First-principles data

At the HSE06 level, HfZrC [P3m1] shows an average DOS within approximately ±0.4 eV of the Fermi level of 0.529 states/eV per atom. According to r2SCAN, the neutral Mg_Zr defect (12-fold site) in Bi2Zr6Mg [P31m] (27-atom host supercell) has an average outward displacement of the defect's nearest neighbors of 0.011 Å and a largest host-atom relaxation distance of 0.209 Å. At the GW (G₀W₀@r2SCAN) level, K incorporated on the Rb sublattice in vacancy-ordered double perovskite rubidium chloroplatinate (1 in 8) shows a calculated largest eigenvalue gap in the neighborhood of the Fermi level of 4.380 eV and a calculated energy gap between occupied and unoccupied states of 4.380 eV. As measured, Cu2V2O7 (Fdd2) has an ordered moment of 0.93 μB (for Cu, neutron diffraction). According to r2SCAN, Cu2V2O7 [Fdd2] (remark: not the ground state) has a largest atomic spin magnetic moment of 0.677 μB. At the PET-OMat-S (machine-learned potential) level, Ga4Au6SrBa [P6/mmm] shows an E_form of -0.49 eV atom⁻¹. At the vdW-DF2 level, the CuSc3(001) surface [Pnma] (slab thickness = 9.0 Å) shows a work function of 3.99 eV. At the HSE06 level, the In2PAs(110) surface [Pmn21] (slab thickness = 8.2 Å) shows a calculated band gap Eg of 1.29 eV. At the HSE06 level, Te substituting for P in CrCoP [Pnma] (1 in 8) (remark: doubtful) shows a total spin moment ms of the cell of 28.46 μB and a largest atomic spin magnetic moment of 3.184 μB. At the AM05 level, In2Cs4SeCl9 [I4/mmm] (intermediate defect pair) shows a calculated largest eigenvalue gap in the neighborhood of the Fermi level of 2.021 eV and a calculated energy gap between occupied and unoccupied states of 0.139 eV. According to r2SCAN, the Mn2GdSi2(100) surface [I4/mmm] (slab thickness = 3.9 Å) has an average DOS within approximately ±0.2 eV of the Fermi level of 0.685 states/eV per atom, a spin polarization ratio near the Fermi energy of 34.89 % and a largest atomic spin magnetic moment of 7.209 μB. According to r2SCAN, Li2GeSO2 [Cc] has a volume of 13.1 Å³ per atom. At the r2SCAN level, Ag4ZnCdGe2Se6Te2 [Pm] shows a volume of 27.2 Å³ per atom. According to r2SCAN, the neutral Se_Hg defect in HgCd3Se2Te2 [Amm2] (relative to the pure elements, supercell of 32 atoms) has a defect formation enthalpy ΔHf of 1.66 eV. At the r2SCAN level, NiPdGe2 [P21/m] shows a length of lattice vector a of 5.544 Å, a b lattice parameter of 3.517 Å, a c-axis lattice parameter of 6.051 Å and a cell angle beta (conventional cell) of 90.22 degrees. At the OFR2 level, the Fe_Ni defect in NiPdGe [P4/nmm] (doped with 12.5% iron) shows an average DOS within approximately ±0.4 eV of the Fermi level of 0.366 states/eV per atom. According to rev-vdW-DF2, the Cd_Ag defect in Ag2PdMg4 [R-3m] (on 1 of 8 sublattice sites) has an average DOS within approximately ±0.4 eV of the Fermi level of 0.305 states/eV per atom. According to PBEsol, the (100) surface of LaNbPO [P4/nmm] (10.0 Å film) has a work function of 3.45 eV. At the HSE12s level, a thin film exposing the (101) face of Ra2TeH2 (~8 Å thick, indexed on the ordered crystal's axes) shows a calculated band gap Eg of 2.17 eV. At the TM level, the Fe_S defect in GaS (gallium(II) sulfide) [R-3m] (on 1 of 26 sublattice sites) (remark: doubtful: the run may have ended in a false, metastable or unconverged electronic or spin state) shows a largest atomic spin magnetic moment of 2.420 μB. According to HSE06, a neutral Te vacancy in In2TeSe [R-3m] (28-atom cell, from the pure elements) (remark: doubtful: it includes the strain energy of another functional's geometry) has a defect formation enthalpy ΔHf of 0.94 eV. At the PBEsol level, Sc8Te3S5Se2 [P1] shows an E_form of -1.70 eV atom⁻¹. According to PBEsol, the SnInAg(11-20) surface [R3m] (slab thickness = 5.0 Å) has a work function of 4.05 eV. According to PBEsol, Zn8Cu3Sr3 [Immm] has an E_form of -0.14 eV atom⁻¹. At the MS-PBEl level, CaSr7Sb2As2 [Imma] (distant pair) shows an average DOS within approximately ±0.4 eV of the Fermi level of 0.456 states/eV per atom. According to r2SCAN, GaAgSc [Immm] has an average DOS within approximately ±0.2 eV of the Fermi level of 0.626 states/eV per atom. According to r2SCAN, the neutral B_i defect in CuTaGe2 [P4/nmm] (32-atom host supercell) has an average DOS within approximately ±0.4 eV of the Fermi level of 0.260 states/eV per atom. At the PET-OMat-S (machine-learned potential) level, ZnRu5Ta4 [P4/mmm] shows a volume of 15.6 Å³ per atom. According to GAM, CsK2Au3C6 [C2/m] has an E_form of 0.16 eV atom⁻¹. According to SG4, a neutral Ir vacancy (site 3 of 3) in Y2Ir4GaGe3 [P-4m2] (30-atom cell, from the pure elements) (remark: doubtful: it includes the strain energy of another functional's geometry) has a defect formation enthalpy ΔHf of 1.11 eV. According to HSE06, the RuCr2V3(101) surface [P4/mmm] (slab thickness = 11.0 Å) has a calculated band gap Eg of 0.00 eV. According to HSE12, a (10-10) film of K2AlF6 (about 10 Å thick (on the ordered crystal's own axes), with Na for the outermost K) has a calculated band gap Eg of 0.00 eV. According to PBEsol, the Zn4Ag3Co(110) surface [P4/mmm] (slab thickness = 8.0 Å) has a work function of 4.55 eV.